Calculated properties

monoclinic ZrSnS₄ (space group P2/m), selenium-for-sulfur substitution (Se_{S}) (next to 1 Sn and 2 Zr), 1 in 16 | rev-vdW-DF2 | lattice constant a: 5.864 angstrom | b-axis lattice constant: 3.669 angstrom | unit-cell edge length c: 6.447 angstrom | average bond length at the dopant site (3 nearest neighbors): 2.732 angstrom | volume change per atom: 0.922 %
PbSnSe2 (space group R-3m) | DFT (PBE) | lattice constant a: 4.333 angstrom | unit-cell edge length c: 21.25 angstrom | ρ: 6.979 g cm⁻³ | mean nearest-neighbor separation: 3.049 angstrom | shortest interatomic distance: 3.032 angstrom
monoclinic Ta₂PdS₆ (space group C2/m) | PBE+D3(BJ) | lattice constant a: 11.58 angstrom | b-axis lattice constant: 3.247 angstrom | unit-cell edge length c: 9.840 angstrom | ρ: 6.530 g cm⁻³ | mean nearest-neighbor separation: 2.404 angstrom | lattice angle β of the conventional cell: 114.7 degrees [expt.: a = 11.787, b = 3.272, c = 9.971 Å (diffraction, on the paper's own axes)]
orthorhombic BiVO₄ (space group Pbcn) | DFT (PBE) | lattice constant a: 5.077 angstrom | b-axis lattice constant: 12.09 angstrom | unit-cell edge length c: 5.390 angstrom [expt.: a = 5.06, b = 12.02, c = 5.332 Å (diffraction, on the paper's own axes)]
TaMoCN (space group P3m1) | DFT (PBE) | lattice constant a: 2.936 angstrom | unit-cell edge length c: 5.790 angstrom
monoclinic Ge₂STe (space group Cm), carbon-for-germanium substitution (C_{Ge}) (site 4 of 4), 1 in 16 | DFT (PBEsol) | lattice constant a: 7.131 angstrom | b-axis lattice constant: 3.954 angstrom | unit-cell edge length c: 13.00 angstrom | average bond length at the dopant site (6 nearest neighbors): 2.806 angstrom | volume change per atom: -1.532 %
BiSbSe₂Te, hafnium-for-antimony substitution (Hf_{Sb}) in a sheet, 1 in 7 | r2SCAN meta-GGA | lattice constant a: 4.214 angstrom | distance between the outermost atomic planes: 6.993 angstrom | average bond length at the dopant site (6 nearest neighbors): 2.807 angstrom | change in the in-plane area per atom: 1.319 %
GeCr2SiTe6 (space group R3) | PBE+D3(BJ) | lattice constant a: 6.790 angstrom | unit-cell edge length c: 19.88 angstrom | ρ: 6.090 g cm⁻³ | mean nearest-neighbor separation: 2.553 angstrom | mean interlayer d-spacing: 6.626 angstrom
TaSi2C2Sn (space group Imm2), N substituting for C (next to 4 Si), 25% N | DFT (PBEsol) | lattice constant a: 2.983 angstrom | b-axis lattice constant: 3.045 angstrom | unit-cell edge length c: 18.82 angstrom | average bond length at the dopant site (4 nearest neighbors): 1.892 angstrom | volume change per atom: -1.725 %
wurtzite BeTe (space group P63mc), Bi substituting for Te, 25% Bi | DFT (PBEsol) | lattice constant a: 3.916 angstrom | unit-cell edge length c: 6.740 angstrom | average bond length at the dopant site (4 nearest neighbors): 2.547 angstrom | volume change per atom: 1.405 %
tetragonal SrBaF₄ (space group P4/mmm) | DFT (PBEsol) | lattice constant a: 4.205 angstrom | unit-cell edge length c: 6.007 angstrom
hexagonal TaNbN₂ (space group P6̄m2) | DFT (PBEsol) | lattice constant a: 2.951 angstrom | unit-cell edge length c: 5.537 angstrom | ρ: 12.01 g cm⁻³ | mean nearest-neighbor separation: 2.193 angstrom | shortest interatomic distance: 2.190 angstrom
mattagamite (CoTe₂) | DFT (PBE) | lattice constant a: 5.357 angstrom | b-axis lattice constant: 6.341 angstrom | unit-cell edge length c: 3.941 angstrom | ρ: 7.792 g cm⁻³ | mean nearest-neighbor separation: 2.596 angstrom | shortest interatomic distance: 2.596 angstrom [expt.: a = 5.318, b = 6.319, c = 3.886 Å (single crystal, 293 K, single-crystal X-ray diffraction, on the paper's own axes), density = 8 g/cm³ (marcasite, from X-ray cell)]
rhombohedral SiC (space group R3̄m) | DFT (PBE) | lattice constant a: 3.101 angstrom | unit-cell edge length c: 16.03 angstrom | ρ: 2.992 g cm⁻³ | mean nearest-neighbor separation: 1.762 angstrom | shortest interatomic distance: 1.611 angstrom [expt.: SiC (phase not stated): density = 3.2 g/cm³ (fibre)]
orthorhombic ZrTa₄C₅ (space group Immm) | DFT (PBE) | lattice constant a: 3.193 angstrom | b-axis lattice constant: 4.524 angstrom | unit-cell edge length c: 15.98 angstrom | ρ: 12.59 g cm⁻³ | mean nearest-neighbor separation: 2.242 angstrom | shortest interatomic distance: 2.233 angstrom
AlGa3PAs2Sb (space group P1) | DFT (PBEsol) | lattice constant a: 4.050 angstrom | b-axis lattice constant: 7.004 angstrom | unit-cell edge length c: 7.005 angstrom
rhombohedral Sc₃InN₄ (space group R3̄m) | DFT (PBEsol) | lattice constant a: 3.203 angstrom | unit-cell edge length c: 31.05 angstrom | ρ: 5.520 g cm⁻³ | mean nearest-neighbor separation: 2.243 angstrom | shortest interatomic distance: 2.223 angstrom
monoclinic GeSiO₄ (space group P2₁/c) | DFT (PBE) | lattice constant a: 5.162 angstrom | b-axis lattice constant: 4.361 angstrom | unit-cell edge length c: 5.161 angstrom | ρ: 5.164 g cm⁻³ | mean nearest-neighbor separation: 1.795 angstrom | lattice angle β of the conventional cell: 114.3 degrees
trigonal Hg₂Zn₄Se₅Te (space group P3m1) | r2SCAN meta-GGA | lattice constant a: 4.148 angstrom | unit-cell edge length c: 20.80 angstrom
L10 AuAg (space group P4/mmm) | DFT (PBE) | lattice constant a: 2.927 angstrom | unit-cell edge length c: 4.191 angstrom | ρ: 14.10 g cm⁻³ | mean nearest-neighbor separation: 2.927 angstrom | shortest interatomic distance: 2.927 angstrom
antifluorite Li₂S (space group Fm3̄m) | r2SCAN meta-GGA | lattice constant a: 5.683 angstrom | ρ: 1.662 g cm⁻³ | mean nearest-neighbor separation: 2.461 angstrom | shortest interatomic distance: 2.461 angstrom [expt.: a = 5.719 Å (fluorite), density = 1.66 g/cm³ (given as specific gravity)]
orthorhombic MgZnO₂ (space group Amm2), gallium-for-zinc substitution (Ga_{Zn}) (site 3 of 3), 1 in 6 | DFT (PBEsol) | lattice constant a: 4.276 angstrom | b-axis lattice constant: 4.271 angstrom | unit-cell edge length c: 12.82 angstrom | average bond length at the dopant site (6 nearest neighbors): 2.073 angstrom | volume change per atom: 2.059 %
zinc-blende ZnSe | DFT (PBE) | lattice constant a: 5.737 angstrom | ρ: 5.077 g cm⁻³ | mean nearest-neighbor separation: 2.484 angstrom | average distance from Se to its 4 nearest neighbors: 2.484 angstrom [expt.: a = 5.667 Å (cubic), density = 5.266 g/cm³ (cubic, 300 K)]
orthorhombic Sc₃In₂N₅ (space group Immm), titanium-for-scandium substitution (Ti_{Sc}) (site 1 of 2), 1 in 9 | DFT-LDA | lattice constant a: 3.180 angstrom | b-axis lattice constant: 4.506 angstrom | unit-cell edge length c: 15.87 angstrom | average bond length at the dopant site (6 nearest neighbors): 2.152 angstrom | volume change per atom: -0.981 %
tetragonal CsAuO (space group I4/mmm) | r2SCAN meta-GGA | lattice constant a: 10.22 angstrom | unit-cell edge length c: 6.210 angstrom [expt.: a = 10.16, c = 6.17 Å (diffraction)]
monoclinic HfZr₂TiSi₄ (space group Pm), niobium-for-zirconium substitution (Nb_{Zr}) (site 4 of 4), 12.5% Nb | r2SCAN meta-GGA | lattice constant a: 6.825 angstrom | b-axis lattice constant: 3.742 angstrom | unit-cell edge length c: 10.41 angstrom | average bond length at the dopant site (7 nearest neighbors): 2.728 angstrom | volume change per atom: -0.983 %
hexagonal Sc₆CdIn (space group P6̄m2), tungsten-for-scandium substitution (W_{Sc}) (site 2 of 2), 1 in 18 | DFT (PBEsol) | lattice constant a: 6.317 angstrom | unit-cell edge length c: 5.071 angstrom | average bond length at the dopant site (12 nearest neighbors): 3.054 angstrom | volume change per atom: -2.098 %
rhombohedral Ga₂CS (space group R3m), zinc-for-gallium substitution (Zn_{Ga}) (3-fold site), 1 in 14 | DFT (PBEsol) (remark: doubtful) | lattice constant a: 3.466 angstrom | average bond length at the dopant site (3 nearest neighbors): 2.070 angstrom
hexagonal HgS (space group P6₃mc), gallium-for-mercury substitution (Ga_{Hg}) (site 1 of 3), 16.7% Ga | DFT (PBEsol) | lattice constant a: 4.158 angstrom | unit-cell edge length c: 20.07 angstrom | average bond length at the dopant site (4 nearest neighbors): 2.433 angstrom | volume change per atom: -1.901 %
tetragonal RuPb₂ (space group P4₂/mnm) | DFT (PBEsol) | lattice constant a: 6.743 angstrom | unit-cell edge length c: 3.371 angstrom | ρ: 11.17 g cm⁻³ | mean nearest-neighbor separation: 2.659 angstrom | shortest interatomic distance: 2.659 angstrom
monoclinic W₂S₃Se (space group Cm) | PBE+D3(BJ) | lattice constant a: 12.43 angstrom | b-axis lattice constant: 3.189 angstrom | unit-cell edge length c: 11.03 angstrom | ρ: 8.334 g cm⁻³ | mean nearest-neighbor separation: 2.425 angstrom | lattice angle β of the conventional cell: 98.30 degrees
monoclinic HfSiC₂ (space group Cm) | DFT (PBE) | lattice constant a: 27.17 angstrom | b-axis lattice constant: 3.347 angstrom | unit-cell edge length c: 5.856 angstrom | lattice angle β of the conventional cell: 94.38 degrees